Simulation summary

Mo2SSe3 (P3m1)
functional: hybrid DFT (HSE06)
theoretical min. direct gap: 1.708 eV

monoclinic Fe$_3$Co$_2$ (C2/m), (010)-plane biaxial strain: +2%
functional: DFT (PBE)
net magnetization: 2.28 Bohr magnetons per atom

cubic Li$_2$O (Fm-3m), 1.5 GPa
functional: DFT (r2SCAN)
V/N: 7.8 Å3/atom
expt.: Li2O (Fm-3m) at ambient pressure: volume 8.23 Å³/atom (diffraction)

rhombohedral NbVCo$_6$ (R3m)
functional: DFT (PBE)
ΔE$_f$: -0.15 eV/atom

rhombohedral Zr$_3$SnO$_8$ (R-3)
functional: TPSS
remark: doubtful: it includes the strain energy of another functional's geometry
ΔE$_f$: -2.95 eV/atom

monoclinic HgNiP$_2$O$_7$ (C2/c)
functional: PBE+U
ΔE$_f$: -2.08 eV/atom

t-ZrO$_2$
functional: DFT (PBE)
lowest zone-centre optic mode frequency (negative when imaginary): 73.19 1/cm
mean high-frequency relative permittivity: 5.486
directionally averaged long-wavelength refractive index: 2.342
birefringence (n$_e$ − n$_o$): -0.158
expt.: electronic permittivity 4.9 (tetragonal, average over directions); ZrO2 (baddeleyite, P21/c): size of the birefringence 0.07 (greatest minus least index); ZrO2 (tetragonal, P42/nmc): refractive index 2.05 (film, visible region, approximate)

trigonal CdZnSSe (P3m1)
functional: DFT (PBEsol)
unit cell dimension a: 4.047 Å
c-axis lattice parameter: 6.649 Å
calculated density: 5.085 g/cc
mean NN distance: 2.402 Å

monoclinic Ti$_2$NbN$_3$ (C2/m)
functional: DFT (PBE)
density of states within about 0.4 eV of the Fermi energy: 0.447 states/eV per atom
relative energy taking the C2/m atomic ordering with 50% unlike-species pairs as zero: -3.791 meV/atom

rhombohedral Zn$_2$HfSiO$_6$ (R3)
functional: MS2
CBM effective mass: 0.35 m_0

Li2TaNbO6 (R3), -3% uniaxial strain along [11-20]
functional: MACE-MPA-0 (machine-learned potential)
V/N: 10.8 Å3/atom

ZrNb2IrSi4 (Pm)
functional: DFT (PBE)
remark: doubtful: it includes the strain energy of another functional's geometry
ΔE$_f$: -0.53 eV/atom

tetragonal MoMn$_3$Zn$_4$ (P4/mmm)
functional: PET-OMat-S (machine-learned potential)
ΔE$_f$: 0.11 eV/atom

ZrSiC2 (P63mc)
functional: DFT (PBEsol)
unit cell dimension a: 3.284 Å
c-axis lattice parameter: 11.23 Å
calculated density: 4.540 g/cc
mean NN distance: 1.970 Å

rhombohedral Sn$_2$PbSi (R3m)
functional: PET-OMAD-S (machine-learned potential)
lowest zone-centre optic mode frequency (negative when imaginary): 29.49 1/cm

AuCu3-type ThSn$_3$, (001)-plane biaxial strain: -3%
functional: PET-MAD-S 1.6 (machine-learned potential)
lowest zone-centre optic mode frequency (negative when imaginary): 53.48 1/cm

cubic CoSi (F-43m)
functional: WC
density of states within about 0.2 eV of the Fermi energy: 0.518 states/eV per atom
mean Fermi speed: 5.611 10⁵ m/s

tetragonal NdGdV$_2$O$_6$ (P4/mmm)
functional: MACE-MPA-0 (machine-learned potential)
V/N: 12.1 Å3/atom

trigonal NbWS$_3$Se (P3m1), (0001)-plane biaxial strain: -2%
functional: GFN1-xTB (tight binding)
density of states within about 0.2 eV of the Fermi energy: 0.749 states/eV per atom
E(ε) − E(0): 7.504 meV/atom
average of the two in-plane principal stresses (tension taken as positive): -3.585 GPa

2H-SiGe
functional: DFT (r2SCAN)
ΔE relative to P3m1: 1.53 meV/atom

HfTa (P4/mmm)
functional: DFT (LDA)
density of states within about 0.2 eV of the Fermi energy: 1.364 states/eV per atom
mean Fermi speed: 4.488 10⁵ m/s

monoclinic In$_2$Ga$_3$AlN$_6$ (Cm), (100)-plane biaxial strain: +2.4%
functional: DFT (PBE)
V/N: 13.3 Å3/atom

rhombohedral GaAlNAs (R3m)
functional: rev-vdW-DF2
ΔE$_f$: -0.14 eV/atom

otavite (CdCO3) (R-3c)
functional: PBEsol+D3(BJ)-ATM
theoretical band-gap energy: 2.87 eV

orthorhombic MgHgSeTe (Pmm2)
functional: PET-OMat-S (machine-learned potential)
B$_0$: 38 GPa

cubic Cs2AgInCl6, -1% uniaxial strain parallel to [111]
functional: mBJ
remark: doubtful
hole effective mass (harmonic mean over directions): 0.935 m_0

rhombohedral Al$_5$N$_3$P$_2$ (R-3m)
functional: DFT (LDA)
V/N: 10.7 Å3/atom

monoclinic H$_{12}$CrP$_4$Cl$_2$I (C2/m)
functional: DFT (PBEsol)
remark: doubtful
CBM effective mass: 1.35 m_0

rhombohedral Bi$_4$Te$_2$Se (R-3m), +0.8% uniaxial deformation along [1-100]
functional: PBE+D3(BJ)
V/N: 32.5 Å3/atom

HgGaAl4Se8 (F-43m)
functional: PET-OMat-S (machine-learned potential)
aggregate compressional wave velocity V$_P$: 4.093 km/s
transverse elastic wave velocity in the polycrystal: 2.057 km/s
Θ$_D$ (elastic): 239.7 K

rhombohedral InAlO$_3$ (R3c)
functional: MACE-MPA-0 (machine-learned potential)
B$_0$: 167 GPa

NaAsTe2 (P4/mbm)
functional: DFT (LDA)
density of states within about 0.2 eV of the Fermi energy: 0.777 states/eV per atom